Computed values

- Sc₃SiTe₂ [C2/m, #12], (010) slab, slab thickness = 6.0 Å: SG4 electronic DOS in a window of about ±0.2 eV centered on the Fermi energy 0.632 states/eV per atom
- LaMnFeSi₂ [I4̄m2, #119], neutral antisite Fe on the Si sublattice, supercell size: 25 atoms: HSEsol electronic DOS in a window of about ±0.4 eV centered on the Fermi energy 0.375 states/eV per atom, spin polarisation of the electronic states near the Fermi level -21.87 %, cell spin magnetic moment 36.01 Bohr magnetons, maximum site-projected spin moment 3.937 Bohr magnetons
- CsRbNa₂Se₂ [P4mm, #99], neutral Na interstitial, supercell size: 24 atoms, reference: pure elements: PBEsol defect formation enthalpy ΔHf 1.75 eV
- Cr₄Ni [Fmmm, #69], (010) slab, slab thickness = 7.7 Å: LDA (remark: doubtful: it includes the strain energy of another functional's geometry) surface energy γ 3.51 J m-2
- VFe5S8 [Pm]: r²SCAN average distance from V to its 8 nearest neighbors 2.489 Å, average distance from Fe to its 8 nearest neighbors 2.403 Å
- trigonal LN, Ge at the Nb position, 1 of 8 replaced: r²SCAN substitution energy 6.91 eV
- Ta₃MoVSe₁₀ [R3m, #160], neutral Se vacancy (site 2 of 10), supercell size: 45 atoms: HSE06 cell spin magnetic moment 11.09 Bohr magnetons, maximum site-projected spin moment 1.877 Bohr magnetons
- Nb₂V₃W₃ [Cmmm, #65]: HISS aggregate shear-wave velocity VS 1.766 km s⁻¹, elastic-constant Debye temperature TD 240.6 K
- YPd₂Sn [P6₃/mmc, #194]: r2SCAN+SOC atomic volume 20.1 Å³/atom [experiment: YPd2Sn (Fm-3m): volume = 18.96 Å³/atom (diffraction)]
- Ga₂SSe₂ [Cm, #8], (010) slab, slab thickness = 7.5 Å: LDA conduction band minimum below the vacuum level 3.89 eV
- CaYSn2 [P4/mmm], Ge substituting for Sn, 1 in 16: PBEsol electronic DOS in a window of about ±0.4 eV centered on the Fermi energy 0.595 states/eV per atom
- Ti₃Ga [Pmmn, #59], (100) slab, slab thickness = 9.2 Å: LDA WF 4.51 eV
- nickel(II) tungstate (NiWO₄) [P2/c, #13]: PBEsol+DMFT (remark: not the ground state) maximum long-time d-shell magnetic moment in the paramagnetic phase 1.852 Bohr magnetons, maximum instantaneous local moment of a d shell 1.896 Bohr magnetons
- Ca₆GaAu₇ [R3, #146], near configuration: PBEsol (remark: doubtful: the cells may differ in a second way, such as a distortion that only some of them made, so their differences needn't come from the stated change) E_int of the pair (< 0 for attraction) -0.366 eV
- Sc₂Pt₉Zn [P4/mmm, #123], neutral Pt vacancy (site 2 of 4), supercell size: 24 atoms: r2SCAN+SOC electronic DOS in a window of about ±0.4 eV centered on the Fermi energy 0.635 states/eV per atom
- Mo₄Cr₉ [R3̄m, #166]: PBEsol E_f 0.11 eV atom⁻¹
- Ti₂WCo [P4/mmm, #123], neutral Co vacancy, supercell size: 32 atoms, reference: pure elements: r2SCAN+rVV10 (remark: doubtful: it includes the strain energy of another functional's geometry) defect formation enthalpy ΔHf 2.41 eV
- MoSi2-type Au2Al [I4/mmm], (100) surface, 11.7 Å film: r²SCAN surface energy γ 1.26 J m-2
- ScPdGa [Pnma, #62], (001) slab, slab thickness = 7.5 Å: SOGGA electronic DOS in a window of about ±0.2 eV centered on the Fermi energy 0.798 states/eV per atom
- SrTcO3 [C2/m], (100) surface, 12.2 Å film: BLYP (remark: doubtful: it includes the strain energy of another functional's geometry) surface energy γ 0.35 J m-2
- MgZr₄Zn [P4/mmm, #123], (110) slab, slab thickness = 8.9 Å: LDA electronic DOS in a window of about ±0.2 eV centered on the Fermi energy 1.419 states/eV per atom
- CaPdAs₂ [P2₁/m, #11], Ge at the As position (4-fold site), 1 of 16 replaced: HISS electronic DOS in a window of about ±0.4 eV centered on the Fermi energy 0.283 states/eV per atom
- Sc₄GeS₂ [P2₁/m, #11]: LDA electronic DOS in a window of about ±0.4 eV centered on the Fermi energy 0.671 states/eV per atom
- Ti₅Ga₁₁ [P4mm, #99], Cd at the Ga position (site 7 of 7), Cd doping level: 9.09%: HSE06 electronic DOS in a window of about ±0.4 eV centered on the Fermi energy 0.307 states/eV per atom